Formula  Symmetry  Case  Theory  Remark  Result  experiment
L10 MnPd  -  +3% uniaxial strain along [001]  r2SCAN  -  mean strain normal to the load axis -1.283 %  -
cubic potassium tantalum oxide  Pm-3m  +1.5% uniaxial strain along [110]  PET-OMat-S (machine-learned potential)  -  V/N 13.2 Å³/atom  unstrained KTaO3 (Pm-3m): volume = 12.69 Å³/atom (298 K, diffraction)
chalcopyrite CuBS2  -  -  HSE06  -  computed band gap Eg 2.79 eV  optical gap = 3.61 eV (at an unstated temperature, by diffuse reflectance, on a powder)
InGaAlN3  P3m1  -  r2SCAN  doubtful  direction-averaged hole mass mh (harmonic mean) 0.466 m_e  -
tetragonal Ge2C  I41/amd  -  r2SCAN  -  mass density 5.713 g/cm3; average nearest-neighbour interatomic distance 2.055 Å; length of lattice vector a 3.482 Å; lattice parameter c 15.08 Å; mean C-site bond distance (CN = 4) 2.055 Å  -
tetragonal Hf3In2Al  P4/mmm  -  MACE-MPA-0 (machine-learned potential)  -  Voigt–Reuss–Hill shear modulus 54.93 GPa; Hill-averaged Young's modulus 140.8 GPa; elastic modulus C11 181.0 GPa; elastic modulus C12 54.56 GPa; elastic modulus C13 83.84 GPa; elastic modulus C33 162.8 GPa  -
Mg6HgS6Se  R3m  -  r2SCAN  -  direction-averaged hole mass mh (harmonic mean) 0.528 m_e  -
HfPtPdAu  I-4m2  on the lattice of HfPtPdCu  HSE06  without LO-TO splitting  maximum zone-center phonon frequency (no LO-TO splitting) 196 cm^-1  -
hexagonal PtNi5  P-6m2  +0.75% biaxial strain in the (0001) plane  MEAM (force field)  -  V/N 12.0 Å³/atom  -
rhombohedral CsScSeTe  R3m  -  r2SCAN+D3(BJ)-ATM+SOC  -  V/N 32.1 Å³/atom  -
tetragonal NbIr2Pt  P4/mmm  -  AM05  -  V/N 14.8 Å³/atom  -
LaOF  P4/nmm  -  HISS  -  computed band gap Eg 4.52 eV  -